orthorhombic SmAlO$_{3}$ by r²SCAN → mass density 7.17 g/cm3, energy above the convex hull of competing phases -39 meV per atom [observed: density = 7.18 g/cm³ (perovskite)]
Cu$_{2}$SiO$_{3}$ [Immm, no. 71] by r²SCAN → ΔE$_{f}$ -1.63 eV per atom
MnGeO3 [C2/c] by HSE06 → atomic volume 12.0 Å^3/atom [observed: MnGeO3 (Pbca): volume = 12.07 Å³/atom (diffraction)]
AgI [Fm-3m] by r²SCAN+rVV10 → elastic shear modulus 13 GPa, Young's modulus of elasticity 36 GPa [observed: AgI (β, P63mc): shear modulus = 4.4 GPa, Young's modulus = 12 GPa]
In$_{2}$Hf$_{3}$S$_{6}$ [P-31m, no. 162] by r²SCAN → ΔE$_{f}$ -1.41 eV per atom
(041) NbW$_{2}$B surface [Cmcm, no. 63] by PBEsol → workfunction 4.48 eV
spinel CdCr$_{2}$O$_{4}$ by r²SCAN → mass density 5.84 g/cm3, energy above the convex hull of competing phases -32 meV per atom, cohesive energy E$_{c}$ 4.90 eV per atom [observed: density = 5790 kg/m³]
ordered KHf$_{0.75}$Ti$_{2.25}$N$_{4}$ [Pm, no. 6] by r²SCAN → atomic volume 11.8 Å^3/atom
ZrGeSi$_{2}$Te$_{6}$ [R3, no. 146] by r²SCAN+D4 → energy barrier for interlayer sliding 1.72 meV/Å², sliding barrier ΔE$_{slide}$ (larger value if there are two inequivalent gaps) 1.72 meV/Å²
(10-13) Ca$_{2}$NiCuAs$_{2}$ surface [P-6m2, no. 187], no spin by r²SCAN+rVV10 → surface energy σ 1.23 J m⁻²
Co$_{2}$Ni$_{2}$Cu [P-3m1, no. 164] by r²SCAN (remark: the magnetic order is undecided) → magnetic moment 0.00 Bohr magnetons per atom
AuCu3-type MgPd$_{3}$ by r²SCAN → ΔE$_{f}$ -0.47 eV per atom
In$_{12}$Sn$_{5}$Te$_{12}$ [I-43m, no. 217] by r²SCAN+rVV10 → mass density 5.57 g/cm3, energy above the convex hull of competing phases 28 meV per atom, cohesive energy E$_{c}$ 3.06 eV per atom
Fe$_{2}$P [P-62m, no. 189] by r²SCAN → max. atomic moment 2.46 Bohr magnetons, saturation magnetization 1.11 T, absolute spin polarisation at the Fermi level 62 %, ferromagnetic stabilization energy relative to the lowest competing magnetic order 35 meV per magnetic atom [observed: ordered moment = 0.92 μB (single crystal, for Fe, 77 K, polarized neutron diffraction at liquid-nitrogen temperature), saturation moment per atom = 0.98 μB (hexagonal)]
CsLiZn12Al2 [Amm2] by r²SCAN+rVV10 → mass density 5.69 g/cm3, energy above the convex hull of competing phases 43 meV per atom, DOS at the Fermi level 0.22 per eV per atom
RbIrO$_{3}$ [P6$_{3}$/mmc, no. 194] by HSE06 → calculated direct gap E$_{g}$^dir 0.43 eV
ordered CaHf$_{0.5}$Zr$_{0.5}$O$_{3}$ [R3, no. 146] by r²SCAN (remark: without LO-TO splitting) → maximum zone-center phonon frequency (no LO-TO splitting) 783 cm-1
Zn$_{16}$PbSn$_{7}$Si$_{8}$P$_{32}$ [P-4, no. 81] by r²SCANh → atomic volume 20.7 Å^3/atom
Mn$_{2}$O$_{3}$ [Pbcn, no. 60] by r²SCAN → mass density 5.33 g/cm3, energy above the convex hull of competing phases 66 meV per atom, cohesive energy E$_{c}$ 5.00 eV per atom [observed: Mn2O3 (Ia-3): density = 4.81 g/cm³ (given as specific gravity); Mn2O3 (phase not stated): cohesive energy = 4.71 eV per atom (heats of formation)]
Co$_{3}$Be$_{2}$Si [P-3m1, no. 164] by r²SCAN → elastic shear modulus 162 GPa, Young's modulus of elasticity 396 GPa
Ba16Pt8O23Se [Amm2], (011) surface by r²SCAN (remark: may be polar) → surface energy σ 0.73 J m⁻²
L10 NiCu by r²SCAN → ΔE$_{f}$ 0.08 eV per atom
Pr$_{4}$Ni$_{25}$ [R-3m, no. 166] by r²SCAN (remark: 4f moments left out) → magnetic moment 0.37 Bohr magnetons per atom
Ta2Co3Ga [P63/mmc] by PBEsol → elastic shear modulus 98 GPa, Young's modulus of elasticity 259 GPa
B20 CoGe [P213], (100) surface by r²SCAN → surface energy σ 1.17 J m⁻²
La$_{17}$ScZn$_{17}$GeSi$_{18}$ [Pmm2, no. 25] by LDA → elastic shear modulus 64 GPa, Young's modulus of elasticity 154 GPa
ThHf$_{2}$N$_{4}$ [Cmcm, no. 63] by r²SCAN → atomic volume 13.3 Å^3/atom
CsInSe$_{2}$ [C2/c, no. 15] by r²SCAN+rVV10 → bulk modulus K 15 GPa
NiCrO$_{4}$ [R-3, no. 148] by r²SCAN+U+rVV10 → bulk modulus K 52 GPa
Ag$_{2}$HfO$_{3}$ [P6$_{3}$/mcm, no. 193] by r²SCAN → mass density 8.10 g/cm3, energy above the convex hull of competing phases 48 meV per atom, cohesive energy E$_{c}$ 5.36 eV per atom
RhTi3Se6 [P-31m], (0001) surface by r²SCAN (remark: on (0001), with the saddle 0.15 eV below the gas) → ΔE‡_diss from H$_{2}$(g) (r²SCAN) 0 eV
FeGaAlSe4 [P3m1] by HSE06 → calculated VBM–CBM gap 1.43 eV